First-principles data

At the DFT-r2SCAN level, Bi2CN2O2 (P-3m1) shows a calculated smallest direct gap of 2.667 eV.
According to DFT (LDA), α-cristobalite SiO2 (#92) has a calculated smallest direct gap of 5.385 eV. In the lab, SiO2 (P42/mnm) shows an optical gap of 8.75 eV (single crystal, 290 K, optical absorption threshold).
At the DFT-HSE06 level, BaLuLiS2Te (#63) shows a calculated smallest direct gap of 2.078 eV.
At the DFT-r2SCAN level, Sn4ZnSeTe4 (#160) (constrained to the Pb4ZnSeTe4 lattice) (remark: doubtful: this method may have relaxed the cell to another structure than the given one) shows a calculated smallest direct gap of 0.526 eV.
According to B3PW91, Ne (#194) (at a pressure of 8 GPa) has a calculated smallest direct gap of 16.30 eV. Experimentally, Ne (solid, Fm-3m) at ambient pressure has a band gap of 21.58 eV.
According to DFT-HSE06, CdMgSe2 (Cmc21) has a calculated smallest direct gap of 1.508 eV.
At the GW (G0W0 from PBEsol) level, AlOBr (#59) shows a calculated smallest direct gap of 6.992 eV.
According to vdW-DF2, As2Se3 (#12) (under uniaxial strain of +2% in the [010] direction, other dimensions fixed) has a calculated smallest direct gap of 0.607 eV. Measurements on unstrained As2Se3 (phase not stated) find a smallest direct gap of 2.2 eV (single crystal, optical absorption and photoconduction).
According to B3PW91, Hg2MgSTe2 (I-4m2) (+0.5% biaxial strain in the (110) plane) has a calculated smallest direct gap of 1.258 eV.
According to DFT-HSE06, In3Ga4SbAs6 (#8) has a calculated smallest direct gap of 0.302 eV.
At the DFT-r2SCAN level, BiAlO3 (#11) shows a calculated smallest direct gap of 3.304 eV.
At the DFT-HSE06 level, ordered Cd0.8Hg0.2Se0.4Te0.6 (#160) (at a pressure of 2 GPa) shows a calculated smallest direct gap of 0.823 eV.
At the DFT-HSE06 level, ordered PbGe0.5Si0.5P2 (#82) shows a calculated smallest direct gap of 0.756 eV.
At the DFT-HSE06 level, elpasolite Cs2AgInCl6 shows a calculated smallest direct gap of 2.259 eV.
According to evGW0@PBEsol, SnPtS2Se2 (Pm) (on the lattice of TiPtS2Se2) has a calculated smallest direct gap of 1.250 eV.
According to evGW0@PBEsol, PtS2 (#166) has a calculated smallest direct gap of 2.274 eV.